formula  space group  system  method  remark  volume per atom [A^3/atom]  measured
SnTiPb2O6  I4mm, no. 107  (001) plane strained biaxially by -1%  MACE-MPA-0 (machine-learned potential)  doubtful: it relaxed to a cell whose proportions differ from the given one's by over 8%  14.9  -
WNb2Cr3N6  Cmmm, no. 65  -  PET-OMat-S (machine-learned potential)  -  9.9  -
alpha-quartz BeF2  P3121  -  PBE  doubtful  11.9  volume 11.21 Å³/atom (100 K, diffraction)
h-ScN  -  -  LDA  -  12.8  ScN (Fm-3m): volume 11.39 Å³/atom (diffraction)
Zr2Hf5C7  C2/m, no. 12  (100) plane strained biaxially by -1%  PET-OMAD-S (machine-learned potential)  -  12.2  -
Co3PtSi4  R3, no. 146  -  r2SCAN  -  11.5  -
HfSnS4  Cmmm  -  PBE  -  23.4  -
YSc2In2N5  Cmcm  -  PBE  -  12.9  -
Sn4PbTe5  I4/mmm, no. 139  -  PBEsol  -  31.6  -
VRu2NiSi2  Pmc21  -  PBE  -  12.7  -
NbTaLi2O6  R-3, no. 148  (10-10) plane strained biaxially by +2%  MACE-MPA-0 (machine-learned potential)  -  11.3  -
L12 ZrAl3  Pm-3m  -  r2SCAN  -  17.0  ZrAl3 (I4/mmm): volume 17.26 Å³/atom (diffraction)
alpha-Si3N4  -  -  PET-OMAD-S+D3(BJ) (machine-learned potential)  -  10.4  volume 10.49 Å³/atom (diffraction)
Fe3La4O10  I4/mmm, no. 139  -  PBEsol  -  11.9  -
Ni4Fe5Mo3Lu  Cm, no. 8  -  PBE  -  13.2  -
SnS2  Fd-3m, no. 227  -  PET-OMAD-S+D3(BJ) (machine-learned potential)  -  21.7  -
Ca2Rb2AsSb  P4mm, no. 99  -  LDA  -  35.4  -
Hg6S2Se3Te  P3m1, no. 156  (0001) plane strained biaxially by +1%  LDA  -  27.9  -
ordered Cd0.25Zn0.75Se  Pm, no. 6  -  MACE-MPA-0 (machine-learned potential)  -  25.3  -
trirutile VTa2O6  -  non-spin-polarized  PBEsol  -  11.1  VTa2O6 (P42/mnm): volume 11.05 Å³/atom (diffraction)
BiLi3Te3  R3c, no. 161  -  PET-MAD-S 1.6+D3(BJ) (machine-learned potential)  -  27.7  -
Fe4ZrCa  F-43m, no. 216  -  PBEsol  -  14.3  -
AlScGa4In2Se12  P1, no. 1  (010) plane strained biaxially by +0.75%  PBEsol  -  23.6  -
NbNaS2  P6_3/mmc, no. 194  (10-10) plane strained biaxially by +3%  PET-OMAD-S (machine-learned potential)  -  18.3  unstrained NbNaS2 (P63/mmc): volume 17.81 Å³/atom (diffraction)